First-principles data

rhombohedral platinum zinc fluoride PtZnF6 in R-3, #148 / PET-OMat-S+D3(BJ) (machine-learned potential) / V/N 13 Å3/atom; vs measured: volume = 12.37 Å³/atom (diffraction)